Simulation summary

When TaYO4 (P2/c) is measured, the optical gap is 5.1 eV (at an unstated temperature, from absorption and luminescence, on a powder). Within r2SCAN0, M'-TaYO₄ is found to have a computed E_gap of 6.89 eV.
As measured, YSi2 (P6/mmm) has a = 3.85, c = 4.14 Å (diffraction). Within vdW-DF2, AlB2-type YSi₂ is found to have a length of lattice vector a of 4.191 Å and a c of 4.061 Å.